Calculated properties

## L12 ZrRh3 in Pm-3m
r2SCAN+rVV10 results
unit-cell parameter a: 3.917 Å
measured: a = 3.921 Å (Cu3Au type)

## orthorhombic potassium cyanide (KCN) in Pmmn
AM05, Reuss's bound, as under hydrostatic pressure results
compression modulus: 14 GPa
measured: KCN (NaCl type, Fm-3m): bulk modulus = 14.3 GPa

## beta-plumbic oxide
DFT-PBE results
formation enthalpy: -0.8 eV atom⁻¹
measured: formation enthalpy = -66.3 kcal/mol, or -0.958 eV/atom (298 K)

## caesium silver bismuth chloride double perovskite in Fm-3m
r2SCAN-L results
volume per atom: 32 A^3/atom
measured: volume = 31.43 Å³/atom (293 K, diffraction)

## orthorhombic bismuth tetrathiophosphate (BiPS4) in Ibca, on the r2SCAN+rVV10 structure
B3LYP results
calculated smallest direct band-gap energy E_g,dir: 2.69 eV

## magnesite (magnesium carbonate)
DFT-PBEsol results
unit-cell parameter a: 4.650 Å
lattice parameter c: 14.946 Å
measured: a = 4.635, c = 15.034 Å (calcite type, 300 K, hexagonal setting, energy-dispersive powder XRD)

## inverse spinel magnesium ferrite in Imma
DFT-HSE06 results
remark: without LO-TO splitting
highest phonon wavenumber at q = 0 (without LO–TO splitting): 717 cm-1

## orthorhombic Cs2ZnGe3Te8 in P212121
DFT-r2SCAN results
volume per atom: 38 A^3/atom
measured: volume = 35.86 Å³/atom (293 K, diffraction)

## LiGaO2 in Pna21
B3LYP results
volume per atom: 11 A^3/atom
measured: volume = 10.75 Å³/atom (diffraction)

## Sr(N3)2 in Fddd, on the r2SCAN+rVV10 structure
DFT-r2SCAN results
ε_∞: 2.89

## orthorhombic La4FeSb2Se10 in Pbcm
r2SCAN+rVV10, corrected for spin-orbit coupling results
formation enthalpy: -1.5 eV atom⁻¹

## delafossite copper(I) aluminate in R-3m
revPBE results
volume per atom: 10 A^3/atom
measured: volume = 10.04 Å³/atom (diffraction)

## orthorhombic Gd-211 (BaGd2CuO5) in Pnma
DFT-r2SCAN results
remark: in its own antiferromagnetic order
magnetization M: 0.0 Bohr magnetons per atom

## MnSiO3 in P21/c
rev-vdW-DF2 results
remark: in its own antiferromagnetic order
magnetization M: 0.0 Bohr magnetons per atom

## honeycomb sodium iridate
optB88-vdW results
magnetization M: 0.2 Bohr magnetons per atom

## monoclinic Tl3CuNb2Se12 in P21/c
MS2 results
volume per atom: 27 A^3/atom
measured: volume = 26.09 Å³/atom (175 K, diffraction)

## caesium silver indium chloride double perovskite
revPBE+D3 results
unit-cell parameter a: 10.584 Å
measured: a = 10.47 Å (cubic double perovskite (elpasolite), 300 K, powder XRD)

## monoclinic HfO2 in P21/c
r2SCAN+rVV10 results
formation enthalpy: -3.9 eV atom⁻¹
measured: formation enthalpy = -1113 kJ/mol (monoclinic, 298 K)

## Y3Sc2Al3O12 garnet
DFT-r2SCAN results
unit-cell parameter a: 12.336 Å
measured: a = 12.324 Å

## B1 rubidium chloride, on the r2SCAN+rVV10 structure
DFT-PBEsol results
remark: on the structure from r²SCAN+rVV10, of the electrons alone, at long wavelengths
index of refraction: 1.55
birefringence: 0.000
measured: refractive index = 1.493 (cubic, at 589 nm, 298 K)

## B1 lead sulphide
LAK results
remark: negative for an imaginary frequency, so the structure is unstable in this method
TO phonon frequency at Γ: -59.5 cm-1
measured: zone-centre TO phonon = 65 cm⁻¹ (cubic)

## tetragonal Pb2MnO4 in P-421c
MS2 results
local spin moment on Mn: 2.32 Bohr magnetons

## cubic barium boride (BaB6) in Pm-3m
PBE+D3 results
calculated band gap: 0.0 eV

## zircon gadolinium orthovanadate
HSEsol results
remark: in its own antiferromagnetic order
magnetization M: 0.0 Bohr magnetons per atom